Task: estimate the BEEF-vdW result for Sr$_{2}$CaWO$_{6}$ (strontium calcium tungsten oxide) (P2$_{1}$/c).
Answer: a-axis lattice constant 5.825 angstrom, unit-cell parameter b 5.947 angstrom, c 10.148 angstrom and unit cell parameter beta 125.23 deg
Experiment gives it a = 5.77, b = 5.854 Å (powder X-ray diffraction, on the paper's own axes).

Q: What does r2SCAN+D3 give for Cs$_{2}$PdSe$_{8}$ (cesium palladium selenide) (I4$_{1}$/acd)?
A: The V/N is 33.1 Å³/atom.

Task: estimate the rev-vdW-DF2 result for monoclinic hafnium dioxide.
Answer: a-axis lattice constant 5.120 angstrom, unit-cell parameter b 5.198 angstrom, c 5.298 angstrom and unit cell parameter beta 99.52 deg
In the lab, it shows a = 5.117, b = 5.175, c = 5.291 Å (on the paper's own axes).

Task: estimate the HSE06 result for tetragonal Ru$_{2}$Ge$_{3}$.
Answer: calculated E$_{g}$ (direct) 0.81 eV
When it is measured, the band gap is 0.34 eV (high-temperature, thermal gap).

Q: What does LAK give for zinc-blende beryllium selenide (F$\bar{4}$3m)?
A: The V/N is 17.6 Å³/atom.

Task: estimate the PBE+D3 result for GdPdBi intermetallic (F$\bar{4}$3m).
Answer: G (polycrystalline average) 39.2 GPa, isotropic Young's modulus 102 GPa, effective isotropic Poisson ratio 0.298, elastic modulus C$_{11}$ 137 GPa, elastic modulus C$_{12}$ 57.5 GPa and elastic modulus C$_{13}$ 57.5 GPa
Experimentally, GdPdBi (F-43m) has a Young's modulus of 102 GPa (half-Heusler, polycrystal, spark plasma sintered, PEM).

Task: estimate the G0W0 from PBE result for CsSmCdSe3 (Cmcm) (on the r2SCAN+rVV10 structure) (remark: 4f levels left out).
Answer: calculated E$_{gap}$ 3.34 eV
Experimentally, it has a band gap of 2.47 eV (single crystal, (010) face).

Task: estimate the QSGW result for Rb$_{2}$AgVS$_{4}$ (rubidium silver vanadium sulfide) (Fddd) (at the r2SCAN+rVV10 geometry).
Answer: calculated E$_{gap}$ 2.98 eV